First-principles data

[r²SCAN] MgZrTa2O8 [P2], neutral O vacancy (V(O)) (site 1 of 4), periodic cell with 24 atoms: average outward relaxation of the first-neighbor shell around the defect = -0.039 angstrom, maximum atomic displacement in the host lattice = 0.119 angstrom
[rVV10] YGaI4 [C2/m], neutral Y-on-Ga antisite, 36-atom cell, from the pure elements: formation energy E_f = -0.91 eV
[N12] BaMgAg [I4/mmm], (100) face, 7.1 Å thick film: average DOS within approximately ±0.2 eV of the Fermi level = 0.700 states/eV per atom
[PBEsol] TiNb14Al [P4/mmm], neutral Nb vacancy (V(Nb)) (site 2 of 5), 32-atom cell, μ_i = μ_i(pure element): formation energy E_f = 2.13 eV
[r²SCAN] ScZrSi [P-62m], neutral Zr-on-Si antisite (Zr(Si)) (next to 6 Sc and 3 Zr), periodic cell with 27 atoms: average outward relaxation of the first-neighbor shell around the defect = 0.068 angstrom, maximum atomic displacement in the host lattice = 0.139 angstrom
[r²SCAN] Ni2Si [Pmmn], (010) face, 5.6 Å thick film: calculated E_g = 0.00 eV; vs measured: bulk Ni2Si (Pnma): band gap 0 eV (metallic, no gap)
[PBEsol] PdSe2 [Pa-3], (001) surface, 12.5 Å film: electron work function = 4.86 eV; vs measured: PdSe2 (puckered pentagonal layered, Pbca): work function 4.88 eV (film, 20 layers, Kelvin probe force microscopy)
[rVV10] Hf3TiTe8 [R-3m], 2D sheet, 1-layer (remark: doubtful): average DOS within approximately ±0.2 eV of the Fermi level = 0.280 states/eV per atom